First-principles data

| formula | symmetry | case | expt. | theory | result |
|---|---|---|---|---|---|
| GdBi | Fm-3m, No. 225 | biaxial ε∥ = -1.6%, (111) plane | unstrained GdBi (Fm-3m): a = 6.3 Å | PBEsol | cell parameter a 6.263 Å; volumetric mass density 9.909 g/cm3; mean nearest-neighbour (NN) spacing 3.132 Å; minimum first-shell distance around Bi 3.132 Å; longest Bi–X distance (X = first-shell neighbor) 3.132 Å; lattice strain Δd/d0 of the (111) planes 1.704 % |
| Pb2ZnTe3 | I4/mmm | - | - | PET-MAD-S 1.6 (machine-learned potential) | E_f -0.4 eV per atom |
| Be2Cd2Se3Te | Pmm2 | - | - | PBE | average volume per atom 24 A^3/atom |
| tetrataenite (NiFe) | - | biaxial ε∥ = -0.5%, (001) plane | unstrained Fe0.5Ni0.5 (alloy, Fm-3m): ordered moment 2.6 μB (for Fe, neutron diffraction and magnetometry) | PBE | N(E) within ~0.2 eV of EF 0.639 states/eV per atom; mean carrier speed at the Fermi energy 4.681 10⁵ m/s; spin polarisation in the vicinity of the Fermi level -40.95 %; max. atomic spin moment ms 2.621 μ_B; ΔE vs. the undeformed cell 0.475 meV/atom; mean in-plane stress (negative in compression) -1.336 GPa |
| ScHf2TaO8 | I-4, No. 82 | biaxial ε∥ = +1%, (001) plane | - | PBEsol | average volume per atom 11 A^3/atom |
| Hf2TiRuN4 | Pmmm, No. 47 | - | - | PET-OMat-S (machine-learned potential) | modulus of rigidity (Hill average) 110.7 GPa; Young's modulus (Voigt–Reuss–Hill average) 289.5 GPa; Poisson's ratio (Voigt–Reuss–Hill average) 0.308; longitudinal sound speed in the polycrystalline material 6.080 km s⁻¹; polycrystalline transverse sound velocity 3.202 km s⁻¹; Debye temperature ΘD from the average sound velocity 482.1 K |
| NaAg4Sb2 | R-3m, No. 166 | - | - | vdW-DF-C09 | N(E) within ~0.2 eV of EF 0.302 states/eV per atom |
| Hg2SeTe | P3m1, No. 156 | - | - | SevenNet-0 (machine-learned potential) | E_f -0.2 eV per atom |
| HfO2 | P42/nmc | at 8 GPa | HfO2 (phase not stated) at ambient pressure: band gap 5.8 eV (approximate value) | HSE06 | calculated Eg 6.3 eV |
| Ce4AuPdCu2 | Pmmm | at 3 GPa | - | PBE | longest Pd–X distance (X = first-shell neighbor) 3.158 Å; volume change -4.273 % |
| Ga8Te2Se3S3 | P3m1, No. 156 | - | - | PBE+D3(BJ) | E_f -0.5 eV per atom |
| VPtNi2Si4 | Pm, No. 6 | - | - | PET-OMat-S (machine-learned potential) | E_f -0.3 eV per atom |